First-principles data

According to rev-vdW-DF2, ordered W0.5Mo0.5S3 (space group Amm2) has a calculated band gap Eg of 0.00 eV.

According to Tersoff (force field), SiO2 (space group Pna21) (uniaxial strain ∥ [001]: +3.6%) has an E_strain of 6.064 meV/atom and a uniaxial normal stress (compression negative) of 3.555 GPa.

At the PET-OMAD-S (machine-learned potential) level, WC-type TaN shows an elastic modulus C44 of 186.8 GPa.

At the GFN1-xTB (tight binding) level, Ge7C (space group P3m1) (remark: without LO-TO splitting) shows a highest optical phonon frequency at Γ of 510 1/cm.

At the revTPSS level, Nd2AlGaO6 (space group R-3) (-1.5% biaxial strain in the (0001) plane) shows a net magnetic moment μ of 0.60 Bohr magnetons per atom.

According to r2SCAN, GeHf5N8 (space group Pm) has a calculated minimum direct band gap of 1.774 eV.

At the PBE level, W2CrO9 (space group Cmmm) shows an atomic volume of 14.6 Å^3/atom.

According to SevenNet-l3i5 (machine-learned potential), CuO2 (space group Fd-3m) (under biaxial strain of -1% in the (001) plane) has an atomic volume of 11.6 Å^3/atom. When unstrained CuO2 (Fmmm) is measured, the volume is 18.93 Å³/atom (diffraction).